an independent-particle absorption spectrum (r2SCAN+U, shifted to HSE06's gap) run on pyrophanite (MnTiO3) (R-3), gap: HSE06, wavelength: 589, thickness: 500 finished: calculated height of the onset of absorption above the band gap = 0.06 eV, refractive index at 589 nm = 2.35, birefringence at 589 nm = 0.125; vs lab value: refractive index 2.48 (at 589 nm, in the basal plane), size of the birefringence 0.27 (pyrophanite, at 589 nm)